Computed values

Within r²SCAN, the (010) surface of In2AlF6 (C2/m) (3.6 Å film) is found to have an average nearest-neighbor distance of 1.871 Å, an extent of the slab's atomic coordinates along the surface normal of 2.453 Å and a shortest interatomic distance of 1.788 Å. Within GGA-PBEsol, Ir incorporated on the Sr sublattice (Ir_Sr) in distrontium copper trioxide (Sr₂CuO₃) (Immm) (1 in 10) is found to have a density of states within about 0.4 eV of the Fermi energy of 0.303 states/eV per atom. A neutral Hf-on-Mn antisite in MnHfF6 (Fm-3m) (32-atom cell) was studied in DFT-LDA (remark: doubtful), where its total spin magnetic moment of the cell equals 13 μ_B and its maximum local spin moment equals 4.352 μ_B. Within GGA-PBEsol, IrRhZnGa (110) (F4̄3m) (8.5 Å film) is found to have a surface energy σ of 2.04 J m⁻². Tb incorporated on the Y sublattice (Tb_Y) in Y₂ScGa₉ (P4/mmm) (1 in 4) was studied in GGA-PBEsol, where its density of states within about 0.4 eV of the Fermi energy equals 0.560 states/eV per atom, its electron spin polarization in an energy window around E_F equals -33.57 %, its total spin magnetic moment of the cell equals 5.737 μ_B and its maximum local spin moment equals 5.894 μ_B. ordered Mg₀.₅Zn₁.₅LaIn₂ (C222) was studied in HSE, where its density of states within about 0.4 eV of the Fermi energy equals 0.287 states/eV per atom. Bi substituting for Si in Hf3Si2 (P4/mbm) (1 in 12) was studied in HSE03, where its density of states within about 0.4 eV of the Fermi energy equals 0.520 states/eV per atom. Within HISS, Pt₃Ni₇ (110) (Pmm2) (6.3 Å film) (remark: doubtful: the cells may be in different spin or electronic states, so their differences needn't come from the stated change) is found to have a net magnetic moment μ of 0.79 μ_B/atom. Within GGA-PBEsol, Eu substituting for Sr in Sr2CaAg2 (P4/mbm) (1 in 12) is found to have a density of states within about 0.4 eV of the Fermi energy of 0.808 states/eV per atom, an electron spin polarization in an energy window around E_F of 20.30 %, a total spin magnetic moment of the cell of 7.249 μ_B and a maximum local spin moment of 6.896 μ_B. Within HSE, Br substituting for Se in Ga2SSeTe (Cc) (1 in 6) is found to have a calculated maximum bandgap in the neighbourhood of the Fermi energy of 1.692 eV and a calculated E_LUMO − E_HOMO of 0.000 eV. Mn₂PdPtTe₈ (C2/m) was studied in WC, where its net magnetic moment μ equals 0.45 μ_B/atom. When Nb2O5 (P2/m) is measured, the Poisson's ratio is 0.32 (polycrystal, 295 K, sonic resonance). Within AM05, diniobium pentoxide (Nb₂O₅) (C2/m) is found to have a Poisson's ratio (Voigt–Reuss–Hill average) of 0.332, a longitudinal sound velocity v_l (polycrystalline) of 5.374 km/s, a polycrystalline transverse sound velocity of 2.697 km/s and a Θ_D (elastic) of 347.4 K. SrVO₃ (P2₁/m) was studied in PBEsol+U, where its net magnetic moment μ equals 0.20 μ_B/atom. ordered MgSe₀.₈Te₀.₂ (100) (I4̄m2) (6.4 Å film) was studied in r²SCAN, where its surface energy σ equals 0.52 J m⁻². Within r²SCAN+SOC, Li at a substitutional site (Li_Ag) in hcp metallic silver (4.17% Li) (remark: doubtful) is found to have a density of states within about 0.4 eV of the Fermi energy of 0.231 states/eV per atom. Within GGA-PBEsol, Au₂Ag₃ (Immm) is found to have a volume of 16.7 Å³ per atom. Cu₃Zn (P6₃/mmc) was studied in BEEF-vdW (remark: doubtful), where its density of states within about 0.4 eV of the Fermi energy equals 0.253 states/eV per atom. Within HSE, a neutral Sb-site vacancy (V_Sb) (7-fold site) in La₃HfSb₅ (P6₃/mcm) (36-atom cell) is found to have a density of states within about 0.4 eV of the Fermi energy of 0.236 states/eV per atom. A neutral Ge vacancy (site 4 of 6) in Sn3Ge7Si2 (C2) (36-atom cell) was studied in GGA-PBEsol, where its density of states within about 0.4 eV of the Fermi energy equals 0.205 states/eV per atom. Within evGW0@r²SCAN, GeSi₁₁ (R3) is found to have a calculated maximum bandgap in the neighbourhood of the Fermi energy of 0.954 eV and a calculated E_LUMO − E_HOMO of 0.954 eV. Within GAM, Sn substituting for Ti in B2 TiRu (Pm-3m) (1 in 16) (remark: doubtful: it includes the strain energy of another functional's geometry) is found to have a substitutional energy of 0.20 eV. Sc3GeS2 (P-3m1) was studied in GGA-PBEsol, where its compression modulus equals 95 GPa. Within HSE, Al incorporated on the Pt sublattice (Al_Pt) (next to 3 Pt and 3 Te) in Pt₂Te₃ (C2/m) (1 in 12) is found to have a density of states within about 0.4 eV of the Fermi energy of 0.268 states/eV per atom. Within PET-OMat-S (machine-learned potential), Sn₂Si₇C₃ (Cm) is found to have a compression modulus of 100 GPa.